DFT results

Formula & Space group & System & Functional & Remark & Volume [A^3/atom] & measured \\
\hline
tetragonal Sc$_3$Rh$_2$Pt & P4/mmm & - & r2SCAN+SOC & doubtful: the k-mesh, or the interpolation on it, may be too coarse & 16.9 & - \\
rhombohedral Ga$_2$Al$_2$BAs$_5$ & R3m & [0001] axis strained uniaxially by -2.4% & PBEsol & - & 20.7 & - \\
orthorhombic In$_4$Te$_3$ & Pnnm & under biaxial strain of -4.5% in the (100) plane & r²SCAN & - & 31.2 & unstrained In4Te3 (Pnnm): volume = 31.62 Å³/atom (diffraction) \\
Sn5SSe3Te & I4mm & +2% uniaxial strain along [001] & r²SCAN & - & 28.8 & - \\
Ga2Al4P3Sb3 & P-4m2 & P-4m2 order with 22% unlike pairs & HSE06 & - & 24.5 & - \\
tetragonal CuScTe$_2$ & I$\bar{4}$2d & - & r²SCAN & - & 30.4 & - \\
Cr2ZrTi2CO4 & Imm2 & - & r²SCAN & doubtful & 10.3 & - \\
tetragonal ZnY$_2$GeN$_4$ & I$\bar{4}$2m & - & HSE06 & - & 14.7 & - \\
orthorhombic Pb$_4$Ge$_3$Sn & Cmm2 & under biaxial strain of +1% in the (100) plane & PET-OMat-S (machine-learned potential) & doubtful: it relaxed to a cell whose proportions differ from the given one's by over 8% & 34.9 & - \\
tetragonal Mn$_2$B & I4/mcm & under an applied pressure of 8 GPa & PET-OMAD-S (machine-learned potential) & - & 8.3 & Mn2B (I4/mcm) at ambient pressure: volume = 9.29 Å³/atom (diffraction) \\
Sr3Au2Sn3Pb & P1 & Cm order with 67% unlike pairs & PET-OMAD-S (machine-learned potential) & - & 28.2 & - \\
hexagonal N & P6$_3$/mmc & under an applied pressure of 0.5 GPa & rev-vdW-DF2 & - & 19.3 & - \\
tetragonal Co$_6$AlGa & P4/mmm & under biaxial strain of +0.75% in the (110) plane & PBEsol & - & 11.0 & - \\
K2NiF4-type Ca$_2$GeO$_4$ & - & under biaxial strain of +0.75% in the (001) plane & revTPSS & - & 11.9 & unstrained Ca2GeO4 (Pnma): volume = 14.46 Å³/atom (295 K, diffraction) \\
C4H5BrN2O & P-1 & at 2 GPa & r2SCAN+D3(BJ) & - & 9.6 & C4H5BrN2O (P-1) at ambient pressure: volume = 11.53 Å³/atom (293 K, diffraction) \\
orthorhombic Fr$_3$RbCu$_4$ & Pmmm & under biaxial strain of +0.5% in the (001) plane & PET-MAD-S 1.6 (machine-learned potential) & - & 40.5 & - \\